DFT results

r2SCAN meta-GGA gives samarium dititanate [Fd$\bar{3}$m] a volume of 12 Å³/atom. r2SCAN meta-GGA predicts that the L12 Zr$_{3}$Al(100) surface has a surface energy of 1.8 J/m2. r2SCAN+rVV10 predicts that the spinel CuInSnS$_{4}$(013) surface [Imma] (remark: may be polar) has a surface energy of 0.7 J/m2. r2SCAN meta-GGA gives Rb$_{3}$YF$_{6}$ [I4/mmm] a formation energy of -3.5 eV/atom. r2SCAN, against HSE06's band edges gives Bi vacancy in BaBi2O6 [P-31m] a defect's donor level, below the conduction-band bottom of 1.19 eV and a defect's deepest level, from the nearer band edge of 1.19 eV. r2SCAN meta-GGA gives ordered In$_{0.25}$Al$_{0.75}$Te [P6$_{3}$mc] a shear modulus of 11 GPa and a Young's modulus of 28 GPa. DD-RSH-CAM with spin-orbit coupling gives wurtzite-derived magnesium germanium nitride a calculated band gap of 4.8 eV. In the lab, MgGeN2 (Pna21) shows a band gap of 4.28 eV (film, optical transmittance). r2SCAN meta-GGA gives BaSrInSbO$_{6}$ [F$\bar{4}$3m] a formation energy of -2.4 eV/atom. DD-RSH-CAM predicts that ordered Mg$_{0.5}$Hg$_{0.5}$Se [Pmn2$_{1}$] has a calculated band gap by DD-RSH-CAM of 1.78 eV. r2SCAN meta-GGA gives a dilute Al dopant in ordered TiGe$_{1.5}$Si$_{0.5}$ [Pmma] a heat of solution of Al of -0.59 eV, a heat of solution of Al at saturation of -0.41 eV and a change of volume by one atom of Al of 1.2 Å³. r2SCAN+rVV10 gives Ti$_{36}$H [P$\bar{3}$m1] (without spin polarization) a volume of 17 Å³/atom. r2SCANh predicts that Si$_{19}$Te$_{8}$ [R3c] has a volume of 22 Å³/atom. r2SCAN meta-GGA gives CuCdGaS3 [Cm] a binding energy of a hydrogen-like donor of 19.2 meV, an orbital radius of a hydrogen-like donor of 36.3 Å and a static permittivity that screens a point charge of 10.3. r2SCAN meta-GGA predicts that RaAg$_{2}$S$_{2}$ [I4$_{1}$/amd] has a density of 5.88 g/cm³, an energy above competing phases of -12 meV/atom and a cohesive energy of 3.64 eV/atom. r2SCAN meta-GGA gives Ni3PdSi4 [P21/m] a calculated band gap of 0.0 eV. QSGW with the vertex gives Cu$_{2}$CdSiSe$_{3}$S [Cm] a band gap by QSGW with the vertex of 1.82 eV and a least direct gap by QSGW with the vertex of 1.82 eV.